First-principles data

Formula  Space group  Case  Functional  Calculated band gap [eV]  measured
Cd2BiSbGa2S8  C2  -  PBE+D4  1.00  -
NaNCO  R3m  (11-20) surface, 8.6 Å film  HSE06@PBE  5.85  -
HfZrO4  I41/a  (110) surface, 7.2 Å film  WC  3.57  -
TiW(001) surface  P2₁/m, #11  thickness t = 5.1 Å  DFT (r2SCAN)  0.00  -
MgCd4Se3Te2  R3m  (11-20) surface, 8.8 Å film  DFT-PBE  1.57  -
MgZn₂O₃  Cmc2₁, #36  -  DFT-PBEsol  1.40  MgZn2O3 (alloy, P63mc): band gap 3.99 eV (film, optical transmission)
InGaAlAs₃(112̄0) surface  P3m1, #156  thickness t = 8.3 Å  hybrid DFT (HSE06)  1.83  -
Li₂NbBiO₆(112̄0) surface  R3̄, #148  thickness t = 10.5 Å  HSE06@PBE  2.19  -
Cu2GaAlO4  Pnnm  -  hybrid DFT (HSE06)  2.79  CuAl0.5Ga0.5O2 (alloy, R-3m): band gap 2.84 eV (optical absorption)
InGaO₃  R3̄, #148  -  HSE06@PBE  3.03  InGaO3 (β-Ga2O3 type, C2/m): band gap 3.3 eV (approximate)
MnNiSeTe(112̄0) surface  P3m1, #156  thickness t = 5.8 Å  DFT-PBEsol  0.00  -
Al₃P₂As  Cm, #8  -  DFT-PBEsol  1.65  -